DFT results

We ran DFT-r2SCAN on Hf3ZrN in Pm and found that its volume is 19 A^3/atom. When the (110) surface of RbHoBr4 in C2/c is calculated with r2SCAN+rVV10 (remark: 4f levels left out), the ionization potential is 6.6 eV. When MnCoCuGe2 in Pmma is calculated with DFT-r2SCAN, the B0 is 135 GPa. We ran DFT-r2SCAN on SrHfP2 in R-3m (remark: without scattering by electrons; metallic, and in good metals electrons carry most of the heat; the lattice part leaves out scattering by electrons, so may be too high) and found that its Wiedemann–Franz estimate of the electron thermal conductivity in PBEsol at 300 K is 23.00 W m⁻¹ K⁻¹, its κ_lat along the a axis at 300 K from the phonon Boltzmann equation in r2SCAN is 8.47 W m⁻¹ K⁻¹, its lattice thermal cond. κ_latt ∥ b (T = 300 K, r2SCAN, Boltzmann eq.) is 8.47 W m⁻¹ K⁻¹, its κL along c at 300 K (r2SCAN-BTE) is 6.02 W m⁻¹ K⁻¹, its r2SCAN-BTE orientationally averaged lattice thermal conductivity at 300 K in the isotopically pure limit is 7.77 W m⁻¹ K⁻¹ and its largest principal value of the r2SCAN BTE lattice thermal conductivity tensor at 300 K is 8.47 W m⁻¹ K⁻¹. We ran r2SCANh on CsTiVF6 in Imma and found that its theoretical Eg (direct) is 1.18 eV, its theoretical band gap in the presence of spin-orbit coupling is 1.13 eV, its ρ is 3.91 g/cm^3 and its energy relative to the most stable decomposition products is -5 meV/atom. We ran r2SCAN+rVV10 on μ-Nb6Co7 and found that its width of the hyperbolic energy window is 0.00 eV, its metric chroma (C*) is 2, its CIE 1976 lightness (L*) is 83, its a* value is 1, its b* value is 2 and its minimum ħω_p over polarizations is 1.56 eV. We ran DFT-r2SCAN on Zn2InPN4 in Pmn21 and found that its largest principal value of the r2SCAN BTE lattice thermal conductivity tensor at 300 K is 31.44 W m⁻¹ K⁻¹. When LiSbO3 (lithium antimonate) in Pnna is calculated with harmonic phonons in HSE06 (as a correction to r2SCAN's), the 1D u_rms (O, 298 K, HSE06) is 0.078 angstrom and the phonon band centre ωav of O at the HSE06 level is 479 cm^-1. When the (110) surface plane of Sc4ZrN5 in I4/mmm is calculated with DFT-r2SCAN, the surface energy σ is 1.4 J/m². When Ta2NbO7F in Cmmm is calculated with DFT-r2SCAN, the B0 is 250 GPa. When ZnMnTeO6 in P-31c is calculated with Boltzmann equation in r2SCAN+U, the wave-like tunneling fraction of the lattice thermal conductivity at 300 K from the Boltzmann transport equation with r2SCAN+U is 3.42 % and the average phonon linewidth-to-frequency ratio at 300 K from the Boltzmann transport equation with r2SCAN+U is 1.36 %. When Ba5In4Te4S7 in Imm2 is calculated with DFT-HSE06, the theoretical E_gap is 2.0 eV. Measurements on it find a band gap of 2.13 eV (optical absorption edge). We ran r2SCAN+rVV10 on PrScS3 in Pnma and found that its B0 is 83 GPa. We ran DFT-r2SCAN on Sc2Zr5O13 in R3 and found that its ρ is 5.48 g/cm^3, its energy relative to the most stable decomposition products is 42 meV/atom and its cohesive energy Ec is 7.40 eV/atom. Measurements on Sc2Zr5O13 (R-3) find a density of 5420 kg/m³. We ran r2SCAN, with independent particles on Nd3In4Ge in I4/mcm and found that its imaginary part of the film's refractive index at 193 nm is 2.29, its film RI at 193 nm is 0.88 and its film thickness required to reach an optical density of 3 at 193 nm is 50 nm. When Mn3FeGe2 in Amm2 is calculated with r2SCAN+rVV10, the theoretical E_gap is 0.0 eV.